Simulation summary

PBE0@PBE predicts that AlN (space group P63/mmc) has a calculated energy gap of 3.64 eV. In experiments on AlN (2H, P63mc), the band gap is 6.2 eV (300 K). LDA gives VNbSe4 (space group P-6m2) (-1.6% biaxial strain in the (0001) plane) a calculated energy gap of 0.00 eV. HSE06@PBE gives Cd2SSe (space group R3m) a calculated energy gap of 1.52 eV. r²SCAN+rVV10 predicts that Ti2CN (space group No. 65) has a calculated energy gap of 0.00 eV. GW (G0W0 from PBE) gives löllingite-type RuAs2 (+2.4% (001) biaxial strain) a calculated energy gap of 0.66 eV. Experimentally, unstrained RuAs2 (Pnnm) has an optical gap of 0.8 eV (powder, 295 K, approximate, diffuse reflectance). rev-vdW-DF2 gives ZrSiC2 (space group No. 186) a calculated energy gap of 0.81 eV. rev-vdW-DF2 gives Zn3GeO4 (space group No. 160) a calculated energy gap of 0.24 eV. HSE06 predicts that ZrTiO4 (space group I-4m2) (-0.8% biaxial strain in the (001) plane) has a calculated energy gap of 3.68 eV. In experiments on unstrained ZrTiO4 (alloy, Pbcn), the band gap is 3.65 eV (diffuse reflectance at room temperature).